Simulation summary

r2SCAN gives A15 IrTi3 [Pm-3n] a cell volume per atom of 15.7 Å³/atom. Experiment gives it a volume of 15.64 Å³/atom (diffraction).
r2SCAN predicts that pyrite-type PdSb2 has a cell volume per atom of 23.1 Å³/atom. As measured, PdSb2 (Pa-3) has a volume of 22.51 Å³/atom (diffraction).
PBEsol gives Ba3Au2Sn3 [Cmcm] a cell volume per atom of 30.1 Å³/atom.
HSE06 predicts that Au2O3Si [P212121] has a cell volume per atom of 16.1 Å³/atom.
HSE06 gives AgMgGaSe3 [Cm] a cell volume per atom of 25.6 Å³/atom.
r2SCAN predicts that Al2N3Y [Cmc21] has a cell volume per atom of 12.4 Å³/atom.
r2SCAN gives Ge10Rh4Tm5 [P4/mbm] a cell volume per atom of 18.5 Å³/atom.
r2SCAN gives AlTa4Te8 [F-43m] a cell volume per atom of 27.1 Å³/atom.
r2SCAN predicts that B2Co13Y3 [P6/mmm] has a cell volume per atom of 12.8 Å³/atom.
r2SCAN+rVV10 gives BeGe2N4Zn [I-4] a cell volume per atom of 10.2 Å³/atom.
r2SCAN gives Cu6Fe2S8Sn [P-4m2] a cell volume per atom of 17.9 Å³/atom. In the lab, Cu6Fe2S8Sn (P-4m2) shows a volume of 18.22 Å³/atom (diffraction).
r2SCAN gives HfIr2 [Cmmm] a cell volume per atom of 16.0 Å³/atom.